PBE predicts that B2SiTi3 (space group P6_3/mmc) (under biaxial strain of -0.8% in the (0001) plane) has a cell parameter a of 3.123 angstrom, a c-axis lattice parameter of 18.54 angstrom, a density ρ of 4.100 g/cc, a mean NN distance of 2.293 angstrom, a minimum distance from Si to its nearest neighbors of 2.707 angstrom and a longest Si–neighbour distance in the first coordination sphere of 2.707 angstrom.
r2SCAN predicts that lead(II) zirconate (space group Amm2) has an E − E(Pm-3m) of -47.72 meV per atom.
HSE06 gives beta-trisilicon tetranitride a calculated E_gap of 5.78 eV. In experiments on Si3N4 (amorphous), the band gap is 5.0 eV (stoichiometric).
SCAN predicts that Ruddlesden-Popper Sr2SnO4 (space group I4/mmm) has a mean atomic volume of 14.8 A^3/atom.
PET-OMat-S (machine-learned potential) gives InLi5N2Te (space group P4/mmm) an elastic modulus C44 of 19.60 GPa.
r2SCAN predicts that Mo2N3Ti (space group P6_3/mmc) has a near-Fermi-level density of states (DOS, window half-width ≈ 0.4 eV) of 0.358 states/eV per atom and an E − E(P-3m1 ordering) of -2.316 meV per atom.
LDA (VWN) predicts that S4VW (space group P-6m2) has a near-Fermi-level density of states (DOS, window half-width ≈ 0.2 eV) of 0.505 states/eV per atom and a maximum local spin moment of 0.003 μ_B.
PBEsol0 gives CrO (space group P42/mmc) a maximum local spin moment of 3.515 μ_B.
PBE gives GaN5Sr6 (space group P6_3/mcm) a bulk modulus of 60 GPa.
r2SCAN predicts that Cd2RuSc (space group Fm-3m) has a mean atomic volume of 18.2 A^3/atom.
EAM (force field) predicts that CoNiCu (space group C2) (remark: without LO-TO splitting) has a highest optical phonon frequency at Γ of 309 cm-1.
GLLB-SC predicts that I2SSb2Se (space group Pmn2_1) has a calculated E_gap of 2.49 eV.
PET-OMat-S (machine-learned potential) gives RuCoNi (space group P3m1) a formation enthalpy of 0.16 eV per atom.
PBE predicts that AgW4 (space group I4/m) has a mean atomic volume of 16.5 A^3/atom.
HSE06 gives an atomically thin sheet of MoSe4W a calculated minimum direct energy gap of 1.921 eV.
PBEsol predicts that FeMnNi3Pd3 (space group P4mm) has a near-Fermi-level density of states (DOS, window half-width ≈ 0.2 eV) of 0.693 states/eV per atom, a spin polarization ratio near the Fermi energy of -39.17 % and a maximum local spin moment of 3.636 μ_B.
PBE predicts that zinc-blende ZnS (space group F-43m) (+1.6% uniaxial strain along [001]) has a density ρ of 3.992 g/cc, a mean NN distance of 2.361 angstrom, a minimum distance from S to its nearest neighbors of 2.361 angstrom, a longest S–neighbour distance in the first coordination sphere of 2.361 angstrom and an average lateral strain of -0.580 %. As measured, unstrained ZnS (zinc blende, F-43m) has a density of 4.1 g/cm³ (average for mineral).
MACE-MPA-0 (machine-learned potential) gives Ge7S3Se4 (space group R3m) (R3m ordered phase, 29% dissimilar pairs) a formation enthalpy of -0.21 eV per atom.
PBEsol gives HfO8V2Zr (space group C222) a formation enthalpy of -2.90 eV per atom.
PBEsol gives SrHfZn6Ge3 (space group P-6) (+1.6% biaxial strain in the (0001) plane) a mean atomic volume of 17.8 A^3/atom.
PBE0 predicts that NaCl (space group Fm-3m) (on the lattice of NaBr) has a calculated minimum direct energy gap of 6.627 eV. Experiment gives unstrained NaCl (NaCl structure, Fm-3m) a band gap of 8.6 eV.
PBE predicts that Al4Cu3Ti7 (space group P4mm) has a cell parameter a of 2.816 angstrom, a c-axis lattice parameter of 27.23 angstrom, a density ρ of 4.872 g/cc, a mean NN distance of 2.756 angstrom, a minimum distance from Al to its nearest neighbors of 2.816 angstrom and a longest Al–neighbour distance in the first coordination sphere of 2.875 angstrom.
rigid-ion Morse (force field) predicts that stishovite (silicon(IV) oxide) has an elastic modulus C44 of 129.3 GPa, an isotropic Poisson ratio (VRH) of 0.291, a longitudinal wave velocity of the polycrystalline aggregate of 11.09 km s⁻¹, a shear sound speed (polycrystalline) of 6.024 km s⁻¹ and a θD from the mean sound velocity of 986.2 K. Experiment gives it a C44 of 252 GPa (stishovite (rutile structure), 298 K), a Poisson's ratio of 0.217 (single crystal, Hill average of measured single-crystal constants), a longitudinal speed of sound of 11.92 km/s (stishovite, 300 K), a transverse speed of sound of 7.16 km/s (stishovite, 300 K) and a Debye temperature of 1183 K (single crystal, from elastic constants, mean sound speed from measured single-crystal elastic constants).
SevenNet-0 (machine-learned potential) gives CdMn3Te4 (space group P-3m1) (uniaxial [11-20] strain of +1%) (remark: not the ground state) a mean atomic volume of 24.8 A^3/atom.